Calculated properties

With PBE, we obtain for YScSeS in P6₃mc a net moment of 0.00 μB per atom.
Calculations on AgBeAsO4 in R-3m with r²SCAN+rVV10 yield a net moment of 0.00 μB per atom.
With r2SCAN, we obtain for EuYClF₄ in P4/nmm an energy of formation of -4.01 eV per atom.
With r2SCAN, we obtain for Ta₂Co in I4/mcm a shear modulus of 82 GPa and a Young's modulus of 221 GPa.
With RPBE, we obtain for Hg₆B₈O₁₅ in P2/c (compare: mixture) a volume in RPBE of 21.93 Å³ per atom and a formation energy in RPBE of -1.611 eV per atom.
Calculations on RbBiF₆ (rubidium hexafluorobismuthate) in R3̄ with PBE yield a density of 4.42 g/cm³, an energy above competing phases of -203 meV/atom and a cohesive energy of 3.50 eV/atom.
Calculations on IrTcF8 in C2/c with r2SCAN yield a volume of 12.9 Å³ per atom.
Calculations on SrRu₂Si₂ in I4/mmm with r2SCAN yield a volume of 18.4 Å³ per atom.
Calculations on RbNb₂O₄ in Cmc2₁ with r2SCAN yield a density of 5.18 g/cm³, an energy above competing phases of 22 meV/atom, a cohesive energy of 6.14 eV/atom and a states at Fermi level of 0.47 per eV per atom.
Calculations on K₂CoBr₄ in P2₁/m with r²SCAN+rVV10 yield a calculated band gap of 2.00 eV.
Calculations on Sc₃Cr₂Si₃ in Cmcm (j: 0.45, double counting: fixed, kelvin: 600) with PBEsol+DMFT at 600 K with J = 0.45 eV and a fixed double counting yield a magnetic ions' share of the states at the poorer edge of the gap by DMFT, taken as 0 if there is no gap or a wide band sets it of 0.0 %.
Calculations on Ca₁₃Ni₂Pb₂ in I4/mmm with r2SCAN yield a net moment of 0.00 μB per atom.
Calculations on VOF (vanadium(III) oxyfluoride) in Cm with r²SCAN+rVV10 yield a calculated band gap of 0.00 eV.
With r2SCAN, we obtain for L21 Fe₂TaGa a shear modulus of 99 GPa and a Young's modulus of 246 GPa.
Calculations on URuPtGaSi in P4/nmm with r2SCAN yield a volume of 17.6 Å³ per atom.
Calculations on CaSc2GaC in P4/mmm with r2SCAN yield an energy of formation of -0.44 eV per atom.
Calculations on LaRhAsO in P4/nmm with PBEsol yield a density of 7.86 g/cm³ and a states at Fermi level of 0.51 per eV per atom.
With r²SCAN+rVV10, we obtain for TlBi₃O₄I₂ in Amm2 an energy of formation of -1.15 eV per atom.
With r2SCAN, we obtain for Li₅AlS₄ in Pmmn a net moment of 0.00 μB per atom.
With r2SCAN, we obtain for NaBaTa₂O₆ in P6₃/mmc an energy of formation of -2.98 eV per atom.
With r²SCAN+U, we obtain for Mn₃SiO₈ in P2 a bulk modulus of 253 GPa.
Calculations on RbZn3Sb3 in Fmmm with r²SCAN+rVV10 yield a density of 5.19 g/cm³, a cohesive energy of 2.24 eV/atom and a states at Fermi level of 0.205 per eV per atom.
With PBE, we obtain for Ce2SbP in R-3m a largest atomic moment of 0.67 μB, a magnetisation of 0.15 T, a size of the spin polarisation at Fermi level of 75 % and a lead of parallel spins over the best other order of 0.0 meV per magnetic atom.
Calculations on thortveitite-type dimanganese diphosphate in C2/m with r2SCAN yield a volume of 11.5 Å³ per atom. Experiment gives it a volume of 11.45 Å³/atom (diffraction).
With PBE against the same mixture, we obtain for Hf₂Pd₃ in P4/mmm (compare: mixture) an energy in PBE above the mixture of its competing phases of 97 meV per atom.
Calculations on LiYZnAs₂ in P3m1 with r²SCAN+rVV10 yield a volume of 20.0 Å³ per atom.
Calculations on Li₃Cr₃TiO₈ in R3̄m with r2SCAN yield a density of 4.13 g/cm³, an energy above competing phases of 43 meV/atom and a cohesive energy of 5.41 eV/atom.
Calculations on Mg₂BeP₂ in I4̄2d with HSE06 yield a calculated band gap of 0.63 eV.
With r2SCAN, we obtain for FeOs in Pm3̄m a largest atomic moment of 2.84 μB, a magnetisation of 0.00 T, a size of the spin polarisation at Fermi level of 0.0 % and a lead of parallel spins over the best other order of -125.4 meV per magnetic atom.
With r²SCAN+U, we obtain for Li₂GaCrO₄ in P2/c a largest atomic moment of 2.43 μB, a magnetisation of 0.00 T and a lead of parallel spins over the best other order of -22 meV per magnetic atom.
Calculations on ThV₂Ge₂ in I4/mmm with r2SCAN yield an energy of formation of -0.58 eV per atom.
Calculations on Pd₆As₂Se₁₁ in P1 with HSE06 yield a calculated least direct gap of 1.62 eV.